First-principles data

PBE+D3(BJ) predicts that CdHgTe2 (P-6m2) (started as P-6m2) (remark: doubtful: it relaxed to a cell whose proportions differ from the given one's by over 8%) has a DOS within ~0.2 eV of E_F of 0.258 states/eV per atom and an average Fermi velocity of 3.580 10⁵ m/s.

DFT (PBEsol) gives trigonal HgZnS2 (P3m1, no. 156) (ε_biax = +1% in the (10-10) plane) a lowest zone-center optical phonon frequency (negative if imaginary) of 39.65 cm^-1.

DFT (PBE) predicts that RuCu2Co2 (I4/mmm) has a magnetization M of 0.65 μB/atom.

PBE+D3 predicts that LiBi (P4/mmm) (remark: doubtful) has a DOS within ~0.2 eV of E_F of 0.323 states/eV per atom.

DFT (PBEsol) predicts that Ba2CuTeSe6 (I4/m) (at 0.5 GPa) has a DOS within ~0.2 eV of E_F of 0.242 states/eV per atom.

DFT (PBEsol) gives L12 Pd3Au (Pm-3m, no. 221) a calculated band-gap energy of 0.00 eV.

DFT (PBEsol) gives tetragonal WMoO6 (P4mm, no. 99) (remark: doubtful: it includes the strain energy of another functional's geometry) a heat of formation of -2.07 eV/atom.

DFT (PBE) gives monoclinic SnGeSi10 (Cm, no. 8) ([001]–[010] shear strain: +1.5%) an energy difference ΔE with respect to the unstrained lattice of 0.885 meV per atom and a shear component of the stress tensor of 0.866 GPa.

PBE+U predicts that monoclinic K2Nb4V2O13 (C2/m, no. 12) has a magnetization M of 0.00 μB/atom.

MACE-MPA-0 (machine-learned potential) predicts that RuFe2Pd (P4/mmm) (remark: not the ground state) has a bulk modulus of 167 GPa.

In experiments on GaAlO3 (alloy, R-3c), the band gap is 6.45 eV (film, XPS energy-loss onset). HSE06@PBE predicts that monoclinic GaAlO3 (Cm, no. 8) (ε_biax = +2% in the (001) plane) has a calculated band-gap energy of 4.83 eV.

r2SCAN meta-GGA gives hexagonal Zr2Fe3Ge (P6_3/mmc, no. 194) (remark: doubtful) a volume of 15.1 Å^3/atom.

When Rb3Sb (cubic, Li3Bi type, Fm-3m) is measured, the band gap is 1.0 eV (p-type). DFT (PBEsol) gives Na3As-type trirubidium antimonide (+2.4% biaxial strain parallel to (0001), zero out-of-plane strain) (remark: doubtful: the gap is so narrow that the bands may be crossed or inverted) a calculated min. direct gap of 0.158 eV.

DFT (PBEsol) predicts that monoclinic Mg3Zn2O5 (C2/m, no. 12) (ε_biax = -0.8% in the (001) plane) has a calculated band-gap energy of 2.34 eV.

DFT-LDA predicts that trigonal SnSi5 (P-3m1, no. 164) has a volume of 21.5 Å^3/atom.

DFT (PBE) gives monoclinic Ga7AlAs8 (Cm, no. 8) (ε_biax = +1% in the (100) plane) (remark: doubtful: the gap is so narrow that the bands may be inverted) a conduction-band effective mass of 0.02 m_0.